DFT results

| Crystal | Space group | System | Method | Remark | V/N [Å³/atom] | expt. |
|---|---|---|---|---|---|---|
| YHf4Co5 | #123 | - | PBEsol | - | 15.5 | - |
| SrCaSe4 | Imma | - | SevenNet-l3i5 (machine-learned potential) | - | 28.7 | - |
| TaNb3As2P2 | #5 | +3% biaxial strain in the (001) plane | PBEsol | - | 17.1 | - |
| MgAgAlSe3 | #8 | - | r2SCAN | - | 25.2 | - |
| Fe7Co2Al3 | #8 | - | PET-OMat-S (machine-learned potential) | - | 11.7 | - |
| HfAuAg | #107 | - | PBEsol | - | 17.9 | - |
| Ti7Ni | Im-3m | - | WC | - | 15.6 | - |
| cadmium metastannate | #148 | R-3 order with 62% unlike pairs | PBEsol | - | 13.0 | - |
| ordered Ga0.25Al0.75Sb | #215 | - | SevenNet-0 (machine-learned potential) | - | 30.2 | - |
| Ca3SiO | Pnma | -1.5% uniaxial strain along [100] | vdW-DF2 | - | 21.6 | unstrained Ca3SiO (Pnma): volume = 20.98 Å³/atom (diffraction) |
| Ir2Rh4Al3Ga3 | #47 | - | r2SCAN | - | 13.4 | - |
| HfFeIr2 | P4/mmm | - | r2SCAN | doubtful: it relaxed to a cell whose proportions differ from the given one's by over 8% | 15.3 | - |